Computed values

| crystal | symmetry | system | method | remark | result | measured |
|---|---|---|---|---|---|---|
| HfTaNbAl9 | Fmm2 | - | PBEsol | without LO-TO splitting | highest Γ-point phonon frequency 370 cm^-1 | - |
| orthorhombic VIr | - | -2.4% uniaxial strain along [010] | r2SCAN | - | lowest optical phonon frequency at Γ (imaginary shown as negative) 125.0 cm^-1 | - |
| SrCuGa2Sn | Imm2 | on the lattice of SrAuGa2Sn | r2SCAN | - | electronic density of states near the Fermi level (within about 0.2 eV) 0.344 states/eV per atom; isotropically averaged Drude plasma energy 5.245 eV; product of resistivity and electron mean free path, averaged over directions 15.35 10⁻¹⁶ Ω m² | - |
| orthorhombic Li2TaNbO6 | Imm2 | - | SOGGA | - | CBM effective mass 0.56 m0 | - |
| ReSTe | F-43m | - | LAK | - | E_form -0.41 eV atom⁻¹ | - |
| orthorhombic WMo2Si6 | C222 | - | PBEsol | - | volume 13.3 Å³ per atom | - |
| WCuAl2 | I4/mmm | - | HSE06 | - | electronic density of states near the Fermi level (within about 0.2 eV) 0.753 states/eV per atom; mean Fermi speed 2.949 10⁵ m/s; Voigt–Reuss–Hill shear modulus 65.02 GPa; Young's modulus E in the Hill approximation 172.4 GPa; C11 219.5 GPa; C12 166.3 GPa | - |
| Cd2Al2O5 | Ima2 | on the lattice of Ca2Al2O5 | r2SCAN | without LO-TO splitting | highest Γ-point phonon frequency 784 cm^-1 | - |
| monoclinic TaOI2 | C2/m | - | r²SCAN+rVV10 | doubtful: it includes the strain energy of another functional's geometry | E_form -1.68 eV atom⁻¹ | - |
| ZnSnO3 | C2/m | - | PBEsol | without LO-TO splitting | highest Γ-point phonon frequency 664 cm^-1 | - |
| tetragonal AgCu2SbO4 | I-42m | - | r2SCAN | doubtful: it relaxed to a cell whose proportions differ from the given one's by over 8% | volume 13.5 Å³ per atom | - |
| orthorhombic LaSc2AlN4 | Pmmm | - | HSE06 | - | computed band gap 0.51 eV | - |
| rhombohedral NiYScSiO6 | R3 | - | DD-r²SCANH | - | computed band gap 6.37 eV | - |
| tetragonal TaIrRhZn | I-4m2 | +1.5% uniaxial strain along [001] | OFR2 | - | volume 14.6 Å³ per atom | - |
| rhombohedral ZnGa4As4S | R3m | - | HLE17 | - | CBM effective mass 0.06 m0 | - |
| Rb2LiIrI6 | P-3m1 | at 1 GPa | PET-OMAD-S (machine-learned potential) | - | volume 34.8 Å³ per atom | - |
| tetragonal ScTi2Al4 | I4/mmm | - | HSE06 | doubtful: it includes the strain energy of another functional's geometry | E_form -0.46 eV atom⁻¹ | - |
| monoclinic Sr2IrCd | Cm | - | LDA | - | volume 31.2 Å³ per atom | - |
| trigonal bismuth oxysulfide | P-3m1 | -2% biaxial strain in the (0001) plane | PET-OMat-S (machine-learned potential) | - | volume 18.5 Å³ per atom | - |
| tetragonal PdPtAgGa | I4/mmm | - | HSE06 | - | volume 15.4 Å³ per atom | - |
| tetragonal HfTi2AlB | P4/mmm | - | PBEsol | - | computed band gap 0.00 eV | - |
| orthorhombic SrSn4Se5 | Immm | - | r2SCAN | - | length of lattice vector a 4.303 angstrom; b lattice parameter 6.077 angstrom; c-axis lattice parameter 21.55 angstrom; D_calc 5.642 g cm⁻³; avg. NN distance rNN 3.017 angstrom; shortest Sr nearest-neighbour distance 3.039 angstrom | - |
| orthorhombic Pb2SrS3 | Immm | on the lattice of Ba2SrS3 | HSE06 | - | computed band gap 2.24 eV | - |
| rhombohedral NaMoCl6 | R-3 | +1% uniaxial strain along [0001] | SCAN | - | total magnetic moment per atom 0.12 μB/atom | - |
| cubic dicopper antimonide | Fm-3m | - | OFR2 | - | volume 17.8 Å³ per atom | Cu2Sb (P4/nmm): volume = 16.28 Å³/atom (diffraction) |
| trigonal Sn2VS3Se3 | P3m1 | at 1 GPa | PBEsol+SOC | - | electronic density of states near the Fermi level (within about 0.2 eV) 0.355 states/eV per atom; maximum site-projected spin moment 1.272 μB; maximum absolute m_orb over all atomic sites 0.024 μB | - |
| monoclinic Mg2Zr3O8 | C2/m | - | PBEsol | - | E_form -3.12 eV atom⁻¹ | - |
| monoclinic LuAlBr4Cl2 | C2 | - | r²SCAN+D3(BJ) | doubtful | CBM effective mass 0.80 m0 | - |
| tetragonal ZnAl2SnN4 | I-4 | - | PET-OMAD-S+D3(BJ) (machine-learned potential) | - | volume 11.6 Å³ per atom | - |
| rhombohedral InGeTe2 | R-3m | - | r2SCAN | - | lowest optical phonon frequency at Γ (imaginary shown as negative) 40.88 cm^-1 | - |
| trigonal Ge3C | P-3m1 | - | HSE06 | - | bulk elastic modulus 100 GPa | - |
| tetragonal FeNiPd2P2 | P-4m2 | - | HSE06 | - | volume 12.3 Å³ per atom | - |